First-principles data

- Pd2Au (space group P63/mmc), at 6 GPa: PBEsol calculated energy band gap 0.00 eV
- PbSrF4 (space group P4/mmm, tetragonal): HSE06 calculated energy band gap 5.63 eV
- RuIr (space group P-6m2), -2.4% biaxial strain in the (0001) plane: PBE calculated energy band gap 0.00 eV
- wurtzite AlSb: PBE calculated energy band gap 0.93 eV [observed: AlSb (phase not stated): band gap 1.6 eV (indirect, conduction minimum near X)]
- chalcopyrite ZnSiP2 (space group I-42d), on the lattice of ZnGeP2: HSE06@PBE calculated energy band gap 2.15 eV [observed: ZnSiP2 (chalcopyrite, I-42d): band gap 2.1 eV (earlier experiments on single crystals)]
- ZnCd5S6 (space group P3m1, trigonal), biaxially strained by -0.5% in the (0001) plane: PBEsol calculated energy band gap 1.12 eV
- Rh3La4 (space group I-43d, cubic), biaxially strained by +0.5% in the (110) plane: PBE calculated energy band gap 0.00 eV
- MnMgO2 (space group R3m, rhombohedral): PBE calculated energy band gap 0.00 eV
- Ta3Si3C4Ge2 (space group P3m1), at 20 GPa: r²SCAN calculated energy band gap 0.00 eV
- 15R-SiC: PBEsol calculated energy band gap 1.84 eV [observed: band gap 3.05 eV (15R, indirect, exciton gap)]
- ZnPbSeTe (space group R3m, rhombohedral): HSE06 calculated energy band gap 0.00 eV
- Cu4AgPt (space group Pm, monoclinic), same cell size and shape as NiAgCu4: PBEsol calculated energy band gap 0.00 eV
- CuH2N (space group I-4, tetragonal), at p = 2 GPa: PBEsol calculated energy band gap 0.86 eV
- ZrMgO3 (space group R3c, rhombohedral): HSE06 calculated energy band gap 6.43 eV
- Hf2SrBaO6 (space group Imm2, orthorhombic): HSE06@PBE calculated energy band gap 5.62 eV
- MgS (space group F-43m, cubic): PBEsol calculated energy band gap 3.33 eV
- ZrHfC2 (space group R-3m, rhombohedral), shear strain of +3.38% between the [1-100] and [11-20] directions: PBE calculated energy band gap 0.00 eV
- NbPb2ScO6 (space group Pmm2, orthorhombic): MS2 calculated energy band gap 2.30 eV [observed: NbPb2ScO6 (alloy, Pm-3m): band gap 3.2 eV (optical absorption edge)]
- SrAg4PbO4 (space group C2): LDA calculated energy band gap 1.74 eV
- SnCs2I6 double perovskite: PBE calculated energy band gap 0.27 eV
- Sn2SSe (space group R-3m, rhombohedral), biaxially strained by -1% in the (10-10) plane: LDA calculated energy band gap 0.00 eV
- B2 FeCo (space group Pm-3m, cubic), at p = 1.5 GPa: PBEsol calculated energy band gap 0.00 eV [observed: FeCo (phase not stated) at ambient pressure: band gap 0 eV (metallic, no gap)]
- YScN2 (space group P4/mmm): PBE0 calculated energy band gap 1.71 eV
- β-quartz SiO2, +1.6% biaxial strain parallel to (0001), zero out-of-plane strain: HSE06@PBE calculated energy band gap 7.30 eV [observed: unstrained SiO2 (phase not stated): band gap 9.0 eV (300 K)]
- AuKBr2 (space group P-3m1, trigonal): HSE03 calculated energy band gap 1.93 eV
- Sn4KP3O12 (space group R3c, rhombohedral), biaxially strained by +1.2% in the (0001) plane: PBE calculated energy band gap 3.86 eV
- Al2BiScO6 (space group I-42m, tetragonal), same cell size and shape as ScLuAl2O6: LAK calculated energy band gap 3.66 eV
- WAs2 (space group C2/m, monoclinic): HSE06 calculated energy band gap 0.00 eV
- MoRu3 (space group Imm2), +0.75% uniaxial strain along [001]: PBEsol calculated energy band gap 0.00 eV
- Al2TiLaO6 (space group Imm2, orthorhombic): PBEsol calculated energy band gap 0.00 eV
- beta-Sn3N4 (space group P63/m), -1.5% uniaxial strain along [0001]: PBE calculated energy band gap 0.00 eV [observed: unstrained Sn3N4 (γ, spinel, Fd-3m): band gap 1.55 eV]
- W2N (space group P-31m, trigonal), biaxially strained by -1% in the (0001) plane: PBEsol calculated energy band gap 0.00 eV